GGA-PBEsol predicts that CoNbO4 (Cmmm, No. 65) (at 15 GPa) has an a-axis length of 6.209 Å, a length of lattice vector b of 6.272 Å, a cell length c of 2.934 Å, a ρ of 6.275 g cm⁻³ and an average nearest-neighbor distance ⟨dNN⟩ of 1.865 Å.
GGA-PBEsol predicts that HfMoN2 (P-6m2, No. 187) has an a-axis length of 3.606 Å, a cell length c of 4.382 Å, a ρ of 10.18 g cm⁻³, an average nearest-neighbor distance ⟨dNN⟩ of 2.082 Å, a shortest Hf nearest-neighbour distance of 2.082 Å and a longest Hf–neighbour distance in the first coordination sphere of 2.191 Å.
GGA-PBEsol gives Ta2WRu (P4/mmm) an a-axis length of 3.174 Å, a cell length c of 6.356 Å, a ρ of 16.78 g cm⁻³, an average nearest-neighbor distance ⟨dNN⟩ of 2.748 Å, a shortest Ta nearest-neighbour distance of 2.747 Å and a longest Ta–neighbour distance in the first coordination sphere of 2.753 Å.
PBE+U predicts that TlCoAsO4 (C2/c, No. 15) has an a-axis length of 7.298 Å, a length of lattice vector b of 7.292 Å, a cell length c of 19.23 Å and an interaxial angle β in the conventional cell of 92.90 °.
GGA-PBEsol predicts that AgBC (P63/mmc, No. 194) has an a-axis length of 2.771 Å, a cell length c of 9.032 Å, a ρ of 7.229 g cm⁻³ and an average nearest-neighbor distance ⟨dNN⟩ of 1.989 Å.
GGA-PBE predicts that Sc5AlN6 (C2/m, No. 12) (+0.5% uniaxial strain along [100]) has an a-axis length of 16.39 Å, a length of lattice vector b of 3.143 Å, a cell length c of 5.457 Å, a ρ of 4.204 g cm⁻³, an average nearest-neighbor distance ⟨dNN⟩ of 2.202 Å and a shortest N nearest-neighbour distance of 2.155 Å.
r²SCAN gives Cd3TeS2 (Cmc21) (+1.2% uniaxial strain along [100]) an a-axis length of 13.12 Å, a length of lattice vector b of 7.413 Å, a cell length c of 7.022 Å, a ρ of 5.143 g cm⁻³, an average nearest-neighbor distance ⟨dNN⟩ of 2.605 Å and a shortest Te nearest-neighbour distance of 2.831 Å.
GGA-PBEsol gives NbMnC (I-4m2, No. 119) an a-axis length of 4.229 Å, a cell length c of 8.067 Å, a ρ of 7.358 g cm⁻³ and an average nearest-neighbor distance ⟨dNN⟩ of 1.995 Å.
GGA-PBE predicts that a sheet of BiSb3Se4Te2 has an a-axis length of 4.175 Å, a length of lattice vector b of 7.258 Å, an average nearest-neighbor distance ⟨dNN⟩ of 2.854 Å, a thickness t measured between outermost atomic centres of 7.254 Å, a shortest Sb nearest-neighbour distance of 2.712 Å and a longest Sb–neighbour distance in the first coordination sphere of 3.143 Å.
GGA-PBE predicts that MnCoPd2 (Pmmm, No. 47) (+1.2% biaxial strain in the (100) plane) has an a-axis length of 2.747 Å, a length of lattice vector b of 3.766 Å, a cell length c of 5.531 Å, a ρ of 9.480 g cm⁻³, an average nearest-neighbor distance ⟨dNN⟩ of 2.701 Å and a shortest Mn nearest-neighbour distance of 2.728 Å.
GGA-PBEsol predicts that InAlN2 (P3m1, No. 156) (at 5 GPa) has an a-axis length of 3.272 Å, a cell length c of 5.406 Å, a ρ of 5.625 g cm⁻³, an average nearest-neighbor distance ⟨dNN⟩ of 1.936 Å, a shortest In nearest-neighbour distance of 2.078 Å and a longest In–neighbour distance in the first coordination sphere of 2.154 Å.
GGA-PBEsol gives TaNO (C2/m) an a-axis length of 13.03 Å, a length of lattice vector b of 3.851 Å, a cell length c of 6.684 Å, a ρ of 8.773 g cm⁻³, an average nearest-neighbor distance ⟨dNN⟩ of 1.939 Å and an interaxial angle β in the conventional cell of 107.6 °. Experiment gives it a = 12.931, b = 3.874, c = 6.698 Å (powder X-ray diffraction, on the paper's own axes).
GGA-PBE gives CoPdSi2 (P21, No. 4) (+1.6% biaxial strain in the (001) plane) an a-axis length of 4.714 Å, a length of lattice vector b of 4.738 Å, a cell length c of 4.566 Å, a ρ of 7.218 g cm⁻³, an average nearest-neighbor distance ⟨dNN⟩ of 2.399 Å and a shortest Co nearest-neighbour distance of 2.371 Å.
r2SCAN+rVV10 gives Si4C3Ge (R3m, No. 160) an a-axis length of 3.032 Å, a cell length c of 40.23 Å, a ρ of 3.438 g cm⁻³ and an average nearest-neighbor distance ⟨dNN⟩ of 1.945 Å.
GGA-PBE predicts that PdNiGeSi (P21/m) (+4.5% biaxial strain in the (001) plane) has an a-axis length of 5.735 Å, a length of lattice vector b of 3.605 Å, a cell length c of 5.789 Å, a ρ of 7.378 g cm⁻³, an average nearest-neighbor distance ⟨dNN⟩ of 2.409 Å and a shortest Pd nearest-neighbour distance of 2.486 Å.
GGA-PBE gives Cd2CrO4 (I4/mmm, No. 139) an a-axis length of 3.674 Å, a cell length c of 12.37 Å, a ρ of 6.779 g cm⁻³, an average nearest-neighbor distance ⟨dNN⟩ of 2.006 Å, a shortest Cr nearest-neighbour distance of 1.837 Å and a longest Cr–neighbour distance in the first coordination sphere of 2.018 Å.